GaInO3 [R3] by optB88-vdW -> volume 12.0 Å³ per atom; vs measured: GaInO3 (P63/mmc): volume 11.42 Å³/atom (diffraction)
rubidium silver bismuth chloride [P4/mmm], P = 4 GPa by PET-MAD-S 1.6 (machine-learned potential) -> volume 28.4 Å³ per atom
TaWS2Se2 [P3m1] by PBE+D3(BJ) -> volume 19.3 Å³ per atom
Cu2GaAlTe4 [I-4], +2.4% uniaxial strain along [100] by DFT (PBE) -> volume 28.4 Å³ per atom